DFT results

Crystal  Symmetry  Case  Theory  Remark  Result  expt.
hexagonal Au3In  P63/mmc  -  DFT (r2SCAN)  -  crystallographic density D_x 15.85 g/cm3; E_coh per atom 3.30 eV/atom; Fermi-level density of states 0.33 per eV per atom  -
tetragonal Cs2I4Pd  P4/mmm  -  an optimally tuned hybrid with spin-orbit coupling  -  computed VBM–CBM gap 3.1 eV  -
tetragonal CoGaNi2  I4/mmm  -  DFT (PBE)  -  max. atomic moment 1.41 μB; J_s 0.52 T; magnitude of the spin polarization at the Fermi level 39 %; energy by which FM order is favored over the best competing order 63 meV per magnetic atom  -
orthorhombic Cu2GdGe2Lu  Pmn21  -  DFT (r2SCAN)  -  V/N 19 Å3/atom  -
orthorhombic IIn  Cmcm  -  G0W0 with spin-orbit coupling  -  computed VBM–CBM gap 1.9 eV  -
hexagonal CuGeTh  P63/mmc  -  DFT (r2SCAN)  -  crystallographic density D_x 9.77 g/cm3; E_coh per atom 5.25 eV/atom  -
monoclinic CaNiO3  C2/m  -  r²SCAN+U  -  V/N 11 Å3/atom  -
cubic PZr  -  -  DFT (r2SCAN)  -  compression modulus 142 GPa  -
monoclinic Ir2MoNi2W  P21/m  -  DFT (LDA)  -  crystallographic density D_x 16.67 g/cm3; Fermi-level density of states 0.89 per eV per atom  -
orthorhombic CrGeMnO6  Pmn21  -  r²SCAN+U  the magnetic order is undecided  net magnetic moment μ 0.6 μB/atom  -
tetragonal CaCu2O4Sr  P4/mmm  -  DFT (r2SCAN)  -  formation energy from the elements -2.0 eV/atom  -
cubic Lu2PdZn  Fm-3m  -  DFT (r2SCAN)  -  formation energy from the elements -0.7 eV/atom  -
tetragonal Ba3FeO7Os  I4mm  pH: 7  a Pourbaix diagram (r²SCAN+U, with tabulated energies of ions and oxides)  -  energy above the Pourbaix hull at pH = 7 and E = 1.23 V 0.42 eV/atom; fraction of non-O, non-H atoms dissolved or released as gas at pH 7 and 1.23 V 80 %; volume of O-bearing solid corrosion products normalized to the volume of material consumed (pH 7, 1.23 V) 0.1  -
orthorhombic BaCl6Cr2  Cmcm  -  DFT (PBE)  -  V/N 26 Å3/atom  -
Cs5I4Br  Amm2  -  r²SCAN+rVV10  -  formation energy from the elements -1.8 eV/atom  -
ScOs2O6  P21/c  -  DFT (r2SCAN)  -  crystallographic density D_x 8.70 g/cm3; E_coh per atom 6.00 eV/atom; Fermi-level density of states 0.304 per eV per atom  -
BiTeBr  P3m1  start: r²SCAN  GW (G0W0 from r²SCAN)  -  computed VBM–CBM gap 1.9 eV  band gap 0.6 eV (polar trigonal layered, optical spectroscopy)
monoclinic BaO2Pb  Cc  -  an optimally tuned hybrid (PBE-based)  -  tuned amount of Fock exchange in the short range 20.6 %; spread of the Wannier function used for tuning 3.08 Å²  -
monoclinic As2BaBe  P21/m  -  DFT (PBE)  -  computed VBM–CBM gap 0.0 eV  -
MnNiSi  Pnma  -  DFT (PBE)  -  formation energy from the elements -0.5 eV/atom  -
tetragonal Mg8Mn2Si5  I4/m  -  r²SCAN+rVV10  -  computed VBM–CBM gap 0.4 eV  -
Cs2RbMnO4  P21/m  -  r²SCAN+U  the magnetic order is undecided  max. atomic moment 1.54 μB; J_s 0.00 T; energy by which FM order is favored over the best competing order 0.0 meV per magnetic atom  -
tetragonal Cl2Pb  P42/mnm  -  DFT (r2SCAN)  -  formation energy from the elements -1.4 eV/atom  Cl2Pb (Pnma): formation enthalpy -359.5 kJ/mol (at 298 K)
cubic OsV2W  Fm-3m  -  DFT (r2SCAN)  -  V/N 14 Å3/atom  -